Simulation summary

YLaC2I2 (space group Cm); PBE+D3(BJ); cell volume per atom 25.7 Å³ per atom
WTa3C2N2 (space group Cm), biaxially strained by +2.4% in the (100) plane; PET-OMAD-S (machine-learned potential); cell volume per atom 11.1 Å³ per atom
InGa3Al2N6 (space group P3m1); GGA-PBEsol; cell volume per atom 11.7 Å³ per atom
WSiC2 (space group Pm); LDA; cell volume per atom 11.3 Å³ per atom
ordered Sn0.5Ge0.5Te (space group Cm), biaxially strained by -0.5% in the (100) plane; PET-OMAD-S (machine-learned potential); cell volume per atom 28.3 Å³ per atom
ordered Hf0.25Zr0.75N (space group P-6m2); PET-OMAD-S (machine-learned potential); cell volume per atom 11.6 Å³ per atom
MnTiSr2O6 (space group P4/mmm); PET-OMat-S (machine-learned potential) (remark: not the ground state); cell volume per atom 12.0 Å³ per atom
ordered Ge0.5Sn0.5S0.5Te0.5 (space group P4/mmm); LDA; cell volume per atom 25.1 Å³ per atom
SnSiGe2 (space group P-4m2); GGA-PBEsol; cell volume per atom 24.7 Å³ per atom
AlB3Sb4 (space group P-6m2); PET-OMat-S+D3(BJ) (machine-learned potential) (remark: doubtful: it relaxed to a cell whose proportions differ from the given one's by over 8%); cell volume per atom 20.2 Å³ per atom
HgAlO2 (space group R-3m), at 8 GPa; PET-MAD-S 1.6 (machine-learned potential); cell volume per atom 10.9 Å³ per atom
MgZn4SSe4 (space group Imm2); GGA-PBEsol; cell volume per atom 22.4 Å³ per atom
Ni7LaGd (space group R-3m); PBE+U; cell volume per atom 14.7 Å³ per atom
SnZr2CGe2 (space group I-4m2), -4.5% biaxial strain in the (001) plane; GGA-PBEsol; cell volume per atom 22.8 Å³ per atom
rock-salt indium antimonide; GGA-PBEsol; cell volume per atom 27.5 Å³ per atom; vs lab value: InSb (F-43m): volume 33.98 Å³/atom (diffraction)
NbTiHfN3 (space group Imm2); vdW-DF-C09; cell volume per atom 10.6 Å³ per atom
Pt3Co2Ni (space group Cmmm); EAM (force field); cell volume per atom 12.8 Å³ per atom
MgN2 (space group I4/mmm); RPBE; cell volume per atom 10.5 Å³ per atom
ordered In0.125Ga0.75Al0.125N (space group Cm), ε_[100] = -3%, uniaxial; PET-OMAD-S (machine-learned potential); cell volume per atom 11.6 Å³ per atom
B2 CoTi, ε_[111] = -0.75%, uniaxial; AM05 (remark: doubtful); cell volume per atom 12.5 Å³ per atom
TiHfCN (space group P4/mmm), +0.8% uniaxial strain along [001]; r²SCAN; cell volume per atom 11.1 Å³ per atom
ordered In0.5Ga0.5Se (space group P63mc); PBE+D4; cell volume per atom 27.0 Å³ per atom
Hg3LiO2 (space group R-3m); SevenNet-l3i5 (machine-learned potential); cell volume per atom 20.0 Å³ per atom
La4C2N5 (space group C2/m); PET-OMat-S (machine-learned potential); cell volume per atom 14.6 Å³ per atom